Calculated properties

compound	symmetry	case	theory	result	expt.
Ni3Fe	I4/mmm	-	OFR2	density of states within about 0.2 eV of the Fermi level 0.943 states/eV per atom; mean Fermi velocity 2.491 10⁵ m/s; spin polarisation near the Fermi level -66.67 %; largest spin moment on one atom 2.856 μB	Ni3Fe (Pm-3m): ordered moment 2.75 μB (for Fe, neutron diffraction)
NbV2Se4Te2	P3m1	-	TM	density of states within about 0.2 eV of the Fermi level 0.606 states/eV per atom; spin polarisation near the Fermi level -15.51 %; largest spin moment on one atom 0.965 μB	-
full-Heusler CrCo2Ge	-	-1.5% isotropic strain within the (110) plane	MS2	density of states within about 0.2 eV of the Fermi level 0.377 states/eV per atom; mean Fermi velocity 3.498 10⁵ m/s; spin polarisation near the Fermi level 99.96 %; largest spin moment on one atom 2.009 μB; energy relative to the unstrained cell 8.106 meV/atom; mean in-plane stress, positive in tension -7.439 GPa	-
NbSn2S2Se4	P3m1	-1.2% isotropic strain within the (0001) plane	r²SCAN+D3(BJ)	density of states within about 0.2 eV of the Fermi level 0.511 states/eV per atom; energy relative to the unstrained cell 3.738 meV/atom; mean in-plane stress, positive in tension -2.129 GPa	-